Sc2O3 (space group P-3m1) | HSE06 | computed band gap: 5.2 eV; vs measured: Sc2O3 (Ia-3): band gap = 6.0 eV (approximate)
monoclinic MoWS4 (space group C2/m, monoclinic), 2D slab, 2-layer-thick film | r2SCAN | computed band gap: 1.4 eV; vs measured: MoWS4 (alloy, P63/mmc): band gap = 2.2 eV (1 layer, 300 K, scanning tunnelling spectroscopy)
tetragonal Al3P2As (space group I-4m2, tetragonal), (100) face, 3.9 Å thick layer | HSE06@PBE | computed band gap: 2.8 eV
marcasite-type RuSb2 (space group Pnnm), (100) surface, 12.0 Å film | HSE06 (remark: doubtful: the step to a band edge, which was taken from another method's bands, may not hold here) | computed band gap: 0.0 eV; vs measured: bulk RuSb2 (marcasite, Pnnm): band gap = 0.29 eV (single crystal, electrical resistivity)
trigonal CoCu (space group P-3m1, trigonal) | LDA (VWN) | computed band gap: 0.0 eV
hexagonal BN (space group P-6m2, hexagonal), 2D slab, 1-layer-thick film | GLLB-SC | computed band gap: 7.9 eV; vs measured: BN (P-6m2): optical gap = 6.15 eV (nanostructure, 1 layer, 4 K, deep-UV reflectance contrast)
AuCu2Sn (space group Cmcm) | PBE | computed band gap: 0.0 eV
Hf2TiS6 (space group C2/m) | PBE+D3(BJ) | computed band gap: 0.3 eV
rock-salt NaBr | HSE06@PBE | computed band gap: 5.3 eV; vs measured: optical gap = 6.7 eV (lowest absorption peak)
rhombohedral GeSnSTe (space group R3m, rhombohedral), (11-20) face, 8.3 Å thick layer | HSE06@PBE | computed band gap: 1.4 eV
orthorhombic Hf3CN2 (space group Fmmm, orthorhombic) | WC | computed band gap: 0.0 eV
cubic TiNbRu2 (space group Fm-3m, cubic) | r2SCAN | computed band gap: 0.0 eV
Ta3CrTe4Se4, 2D slab | r2SCAN (remark: not the ground state) | computed band gap: 0.0 eV
orthorhombic WMoSe2Te2 (space group Pmn21, orthorhombic), 2D slab, 3-layer-thick film | LDA | computed band gap: 0.0 eV
trigonal ScInSe3 (space group P3m1, trigonal), 2D slab, 1-layer-thick film | LDA | computed band gap: 0.7 eV
tetragonal LaNO4 (space group I41/amd, tetragonal), (110) face, 10.0 Å thick layer | PBEsol | computed band gap: 3.1 eV